tetragonal Ta5Ni [P4/mmm]; DFT-r2SCAN; volume 16.8 Å³ per atom
La10Ag8ZnCu [I4/mmm]; DFT-PBEsol; volume 25.9 Å³ per atom
tetragonal FeCo4Al5 [P4/mmm]; DFT-PBEsol; volume 11.3 Å³ per atom
bismuthinite (bismuth(III) sulfide), at a pressure of 6 GPa; r2SCAN+D3(BJ); volume 22.4 Å³ per atom [observed: Bi2S3 (Pnma) at ambient pressure: volume = 25.35 Å³/atom (diffraction)]
triclinic InSbSe4 [P-1]; SevenNet-l3i5 (machine-learned potential); volume 27.7 Å³ per atom
tetragonal Cs2KHfOF5 [I4mm]; DFT-PBEsol; volume 19.6 Å³ per atom
D022 niobium trialuminide [I4/mmm], -2% (110) biaxial strain; PET-OMAD-S (machine-learned potential); volume 15.1 Å³ per atom
triclinic Zn3CdGa2N2O4 [P1], [100] axis strained uniaxially by -1.5%; DFT-r2SCAN; volume 12.3 Å³ per atom
BaHfSn2O6 [P4mm]; DFT-PBEsol; volume 13.9 Å³ per atom
niobium; CHGNet 0.3.0 (machine-learned potential); volume 18.5 Å³ per atom [observed: volume = 18.07 Å³/atom (diffraction)]
monoclinic Rb8SeSTe2 [P2/m]; DFT-r2SCAN; volume 46.6 Å³ per atom
orthorhombic Cr2Pd3Pt3 [Fmmm]; DFT-HSE06 (remark: not the ground state; doubtful); volume 15.0 Å³ per atom